Simulation summary

We ran PBEsol on Zn4Sr3 (space group Immm, No. 71) and found that its average volume per atom is 27.5 Å3/atom.

We ran PBEsol on hexagonal diamond Sn and found that its average volume per atom is 34.7 Å3/atom. As measured, Sn (I41/amd) has a volume of 27.06 Å³/atom (298 K, diffraction).

We ran PBEsol on InGa3As2Sb2 (space group Amm2) and found that its average volume per atom is 27.0 Å3/atom.

When ZrBaN2 (space group P4/nmm, No. 129) is calculated with r2SCAN, the average volume per atom is 18.3 Å3/atom.